Simulation summary

La2PtAs (I41/amd)
functional: r2SCAN
formation energy: -1.42 eV atom⁻¹

PtSnO4 (I41md)
functional: r2SCAN
bulk modulus B: 228 GPa

PdNi₂Se₂ (I4/mmm, no. 139)
functional: r2SCAN
formation energy: -0.28 eV atom⁻¹

silver copper selenide (Cmcm, no. 63)
functional: AFQMC on cohesion (against r2SCAN)
auxiliary-field quantum Monte Carlo correction to the cohesive energy: -0.10 eV atom⁻¹

Ni₃CdO₄ (Pm-3n, no. 223)
functional: r2SCAN
cell volume per atom: 10.0 Å^3/atom

SnHgCs₂ (Cmcm, no. 63)
functional: PBE
cell volume per atom: 48.5 Å^3/atom

Cu3Zn(OH)6Cl2 (R-3m)
functional: r2SCAN+rVV10
crystallographic density Dx: 3.82 g/cm³
energy above the convex hull of competing phases: -9 meV atom⁻¹
atomisation energy per atom: 3.72 eV atom⁻¹

K₃CaP₂O₈ (C2/m, no. 12)
functional: r2SCAN
remark: the magnetic order is undecided
largest site-resolved magnetic moment: 0.31 μB
magnetisation μ0M: 0.06 T
magnetic energy difference ΔE = E_other − EFM (lowest-energy other order): 0.0 meV per magnetic atom

UBaNaTe₃ (C2/m, no. 12)
functional: PBE
formation energy: -1.07 eV atom⁻¹

Si₂O₃F₂ (I2₁3, no. 199)
functional: PBE
formation energy: -2.92 eV atom⁻¹

CdK₂GeO₄ (I-4, no. 82)
functional: HSE06
computed minimum vertical gap between the valence and conduction bands: 4.04 eV

Y₂K₂GeTe₅ (R3m, no. 160)
functional: r2SCAN+rVV10
computed E_gap: 1.44 eV

KLi2H3S3 (Cm)
functional: r2SCAN
crystallographic density Dx: 1.51 g/cm³
energy above the convex hull of competing phases: 48 meV atom⁻¹
atomisation energy per atom: 3.04 eV atom⁻¹

OsPt4InSi (P4/mmm)
functional: r2SCAN
cell volume per atom: 15.7 Å^3/atom

SnRh (P6₃/mmc, no. 194)
functional: the RPA on formation and cohesion (on PBEsol's orbitals)
remark: from white Sn
formation energy in the random phase approximation: -0.52 eV atom⁻¹

Sr2YNbO6 (P21/c)
functional: HSE06
computed E_gap: 4.89 eV
measured: band gap 3.9 eV (powder, diffuse reflectance)

Mo4NiP (P4/mcc)
functional: r2SCAN
largest site-resolved magnetic moment: 0.33 μB
magnetisation μ0M: 0.00 T
absolute spin polarisation at the Fermi level: 0.0 %
magnetic energy difference ΔE = E_other − EFM (lowest-energy other order): -4 meV per magnetic atom

cesium hexachlororhenate(IV) (Fm-3m, no. 225)
functional: r2SCAN+rVV10, at 300 K with vibrations
r2SCAN volume at room temperature including vibrational effects: 30.32 Å^3/atom
measured: volume 29.96 Å³/atom (diffraction)

NaOH·4H₂O (Amm2, no. 38)
functional: r2SCAN+rVV10
formation energy: -1.12 eV atom⁻¹

CoCrO₅P (P4₁22, no. 91)
functional: r2SCAN+U
crystallographic density Dx: 4.24 g/cm³
energy above the convex hull of competing phases: 19 meV atom⁻¹

Ni₃Ta₄Ti₂ (I4/mcm, no. 140)
functional: r2SCAN
cell volume per atom: 15.2 Å^3/atom

NaBC5 (Pm)
functional: r2SCAN
cell volume per atom: 10.9 Å^3/atom

CsRuNb2Te6 (P21/m)
functional: r2SCAN+rVV10
formation energy: -0.61 eV atom⁻¹

TiLi₂S₃ (C2/m, no. 12)
functional: HSE06
computed E_gap: 1.63 eV